Computed values

Task: estimate the HISS result for SiC (space group P3m1) (+3% uniaxial strain along [11-20], other dimensions held).
Answer: calculated band gap E_g 2.90 eV
In experiments on unstrained SiC (phase not stated), the band gap is 3.0 eV (indirect, at low temperature).

Task: estimate the PET-MAD-S 1.6 (machine-learned potential) result for Cu3Sc2Mg2 (space group R-3m, no. 166).
Answer: C44 30.41 GPa, Poisson's ratio (Voigt–Reuss–Hill average) 0.292, longitudinal wave velocity of the polycrystalline aggregate 4.796 km s⁻¹, polycrystalline shear wave velocity 2.600 km s⁻¹ and Debye temperature derived from elastic moduli 330.0 K

Q: What does r²SCAN-L give for Sn3Ti2C5 (space group P3m1, no. 156)?
A: The m_e* is 0.75 m_0.

Q: What does BEEF-vdW give for MnNbVO6 (space group P1) (on the lattice of CuNbVO6)?
A: The max. atomic spin moment m_s is 4.264 μ_B.

Task: estimate the PET-OMAD-S+D3(BJ) (machine-learned potential) result for HgNa2SiS2Se2 (space group C2, no. 5).
Answer: wavenumber of the lowest-lying optical phonon at the Brillouin zone centre (negative if imaginary) 54.49 cm-1

Task: estimate the DFT-PBEsol result for Nb2W5Ta (space group I4/mmm, no. 139) (on the lattice of TaW5Mo2).
Answer: phonon-induced electrical resistivity parallel to the basal plane at 300 K 3.381 micro-ohm cm, 300 K lattice-scattering resistivity along c 3.413 micro-ohm cm, electron-phonon coupling constant λ 0.199 and electron MFP at 300 K 24.18 nm

Q: What does r²SCAN+SOC give for AgCu3Au4Sc4 (space group I4mm, no. 107)?
A: The formation energy per atom is -0.61 eV/atom.

Q: What does PBEsol+DMFT give for nickel stannate (space group R-3, no. 148) (-0.75% uniaxial strain along [11-20])?
A: The largest long-lived d-shell local moment in the paramagnetic state is 1.890 μ_B and the largest instantaneous d-shell magnetic moment is 1.920 μ_B.

Task: estimate the DFT-PBEsol result for Pt6WTi (space group P-6m2, no. 187).
Answer: formation energy per atom -0.57 eV/atom

Q: What does PET-OMat-S (machine-learned potential) give for TaPt5 (space group P2/m)?
A: The volume per atom is 15.8 Å³ per atom.

Q: What does DFT (LDA) give for HgCs2ClBr3 (space group Immm, no. 71)?
A: The polycrystalline shear wave velocity is 1.126 km s⁻¹ and the Debye temperature derived from elastic moduli is 115.1 K.

Task: estimate the rev-vdW-DF2 result for SnSi7 (space group I-42m, no. 121) (-3% biaxial strain in the (001) plane, other dimensions held).
Answer: E_strain 25.19 meV per atom and average in-plane stress (tensile positive) -6.487 GPa

Q: What does PET-OMat-S (machine-learned potential) give for barium zincate (space group Cmcm, no. 63)?
A: The volume per atom is 16.2 Å³ per atom.
As measured, BaZnO2 (P3121) has a volume of 16.84 Å³/atom (diffraction).

Q: What does DFT-PBEsol give for Ge3Sn (space group P3m1, no. 156)?
A: The wavenumber of the lowest-lying optical phonon at the Brillouin zone centre (negative if imaginary) is 29.79 cm-1.

Task: estimate the DFT-PBEsol result for PbPt2Sc (space group Fm-3m, no. 225) (on the lattice of ScCo2Pb).
Answer: wavenumber of the lowest-lying optical phonon at the Brillouin zone centre (negative if imaginary) 104.8 cm-1

Task: estimate the DFT-r2SCAN result for Hg2Pb3Se2Te3 (space group R3m, no. 160).
Answer: formation energy per atom -0.37 eV/atom